DFT results

| formula | space group | case | experimental value | method | remark | result |
|---|---|---|---|---|---|---|
| Co3Ga2Sn2 | Cm | - | - | LDA | - | N(E) within ~0.2 eV of EF 0.960 states/eV per atom; spin polarization near the Fermi level -27.54 %; largest on-site spin moment 0.714 Bohr magnetons |
| MnCo6Pt | P4/mmm | +1% uniaxial strain along [110] | - | PBEsol | doubtful | N(E) within ~0.2 eV of EF 1.143 states/eV per atom; spin polarization near the Fermi level -55.13 %; largest on-site spin moment 2.516 Bohr magnetons; strain-induced change in total energy 1.271 meV per atom; uniaxial tensile stress (negative in compression) 3.449 GPa |
| BaAlSi | P-6m2 | - | - | r2SCAN | - | N(E) within ~0.2 eV of EF 0.466 states/eV per atom; Fermi-surface average of vF 4.892 10⁵ m/s |
| TiZn | P-6m2 | - | - | PBEsol | - | N(E) within ~0.2 eV of EF 0.621 states/eV per atom; Fermi-surface average of vF 3.611 10⁵ m/s; relative energy E_rel vs. the CsCl-type polymorph 174.7 meV per atom |
| Ti4WC5 | R-3m | +2% uniaxial strain along [0001] | - | rev-vdW-DF2 | - | N(E) within ~0.2 eV of EF 0.227 states/eV per atom |
| HfFeNO | R3m | - | - | PBE | - | N(E) within ~0.2 eV of EF 0.497 states/eV per atom; Fermi-surface average of vF 1.996 10⁵ m/s; spin polarization near the Fermi level -100 %; largest on-site spin moment 2.733 Bohr magnetons |
| ErS2 | P4/nmm | - | - | LDA (VWN) | doubtful | N(E) within ~0.2 eV of EF 3.154 states/eV per atom; spin polarization near the Fermi level -95.21 % |
| Li2NbOsO6 | R3 | - | - | r2SCAN | - | N(E) within ~0.2 eV of EF 0.587 states/eV per atom |
| SrFe2SnO6 | P4/mmm | at 1.5 GPa | - | r2SCAN | - | N(E) within ~0.2 eV of EF 0.275 states/eV per atom; spin polarization near the Fermi level 8.54 %; largest on-site spin moment 3.189 Bohr magnetons |
| Hf5CN4 | I4/mmm | -1.5% uniaxial strain along [110] | - | PBEsol | - | N(E) within ~0.2 eV of EF 0.277 states/eV per atom |
| PtPdSi2 | P21/m | -1.5% uniaxial strain along [100], other dimensions held | - | PBEsol | - | N(E) within ~0.2 eV of EF 0.234 states/eV per atom; strain-induced change in total energy 3.476 meV per atom; uniaxial tensile stress (negative in compression) -4.569 GPa |
| cubic Ni4N | - | -1% biaxial strain in the (110) plane | - | r2SCAN | - | N(E) within ~0.2 eV of EF 1.264 states/eV per atom; spin polarization near the Fermi level -64.14 %; largest on-site spin moment 0.760 Bohr magnetons |
| Ag2CuSn | Pmm2 | -1% biaxial strain in the (001) plane | - | PBE | doubtful: the k-mesh, or the interpolation on it, may be too coarse | N(E) within ~0.2 eV of EF 0.290 states/eV per atom |
| C15 SrIr2 | - | -3.6% uniaxial strain along [111], other dimensions held | - | optB88-vdW | - | N(E) within ~0.2 eV of EF 0.987 states/eV per atom |
| GaSb | R-3m | - | - | WC | doubtful | N(E) within ~0.2 eV of EF 0.043 states/eV per atom |
| CaMnSi | P4/nmm | - | ordered moment = 3.27 μB (powder, for Mn, neutron diffraction) | PW91 | - | N(E) within ~0.2 eV of EF 0.740 states/eV per atom; spin polarization near the Fermi level -13.09 %; largest on-site spin moment 2.086 Bohr magnetons |